DFT results

Within GGA-PBEsol, Ti2NBr (space group P-6m2) (-2% biaxial strain in the (0001) plane) is found to have a cell volume per atom of 12.7 A^3/atom.
Within GFN1-xTB (tight binding), zinc-blende aluminum arsenide (space group F$\bar{4}$3m) (uniaxial strain ε = +1.5% along [001]) is found to have a cell volume per atom of 21.8 A^3/atom. Experimentally, unstrained AlAs (F-43m) has a volume of 22.67 Å³/atom (diffraction).